DFT results

formula  symmetry  case  lab value  theory  result
half-Heusler LiMgAs  -  -  -  an optimally tuned hybrid (PBE-based, with a spin-orbit correction)  min. direct gap minus E_g (optimally tuned hybrid DFT) 0.63 eV
HgW2Se4  #25  -  -  r2SCAN+rVV10  formation energy from the elements -0.5 eV/atom
MnFe3  P63/mmc  -  -  GGA-PBE  bulk modulus B 180 GPa
Ti6Cu2Ag  #69  no spin  -  r2SCAN+rVV10  volume per atom 16 Å3/atom
Ta5Os2B4  #71  -  -  GGA-PBE  volume per atom 13 Å3/atom
Ac2Pd7Au3  R3m  no spin  -  r2SCAN+rVV10  volume per atom 19 Å3/atom
SrIr2In2  #139  -  -  r²SCAN  formation energy from the elements -0.4 eV/atom
Bi2ScU3Te3  #193  -  -  r2SCAN+rVV10  transport spin polarization (negative if minority spins dominate) -15 %
U2BeSi  #31  -  -  r²SCAN  volume per atom 18 Å3/atom
ZrNiSi  #189  -  -  r²SCAN  D_calc 6.62 g/cm³; decomposition energy ΔE_d (compound minus competing phases) 83 meV/atom; energy of cohesion 5.86 eV/atom; density of states at the Fermi energy 0.53 per eV per atom
Cs2MnBrCl4  #123  transition: Néel  -  r2SCAN+U fit to orders, mean field  MFA antiferromagnetic transition temperature T_N by energy-mapping analysis 214 K
TaV6Ge6  #191  -  -  r²SCAN  formation energy from the elements -0.4 eV/atom
ellisite (Tl3AsS3)  #160  -  volume = 26.41 Å³/atom (diffraction)  r2SCANh  volume per atom 28 Å3/atom
Fr5Cu4O9  #71  -  -  r²SCAN  D_calc 5.88 g/cm³; decomposition energy ΔE_d (compound minus competing phases) 45 meV/atom
Si3F10  #8  -  -  r2SCAN+D4  volume per atom 15 Å3/atom
W4MnB3  #140  -  -  r²SCAN  D_calc 15.23 g/cm³; decomposition energy ΔE_d (compound minus competing phases) 5 meV/atom; energy of cohesion 7.07 eV/atom; density of states at the Fermi energy 0.40 per eV per atom
ScAuGe  #216  -  -  r²SCAN  net magnetization 0.0 μB/atom
CuCoGa4S8  #5  -  -  r²SCAN  volume per atom 20 Å3/atom
Re2Ni2BeSi  #63  -  -  r²SCAN  formation energy from the elements -0.4 eV/atom
GdBiSc2O6  #31  -  -  r²SCAN  orientationally averaged coefficient of linear thermal expansion α_L at 300 K from fully quasiharmonic r²SCAN calculations 7.8 ppm/K; proportion of the positive part of the thermal expansion coefficient α at 300 K cancelled by phonons with Grüneisen parameter γ < 0, from the r2SCAN functional 0.0 %
BiTiSbO6  #149  -  -  r2SCAN+rVV10  volume per atom 13 Å3/atom
MnVF6  P21/c  -  -  r²SCAN  maximum atomic magnetic moment μ_max 4.05 μ_B; magnetic polarization J 0.66 T; ferromagnetic stabilization energy relative to the lowest competing magnetic order 9 meV per magnetic atom
BrCl (bromine chloride)  #12  -  -  r2SCAN+rVV10  formation energy from the elements 0.0 eV/atom
TlCuHfS3  Cmcm  -  -  HSE  theoretical band gap 1.7 eV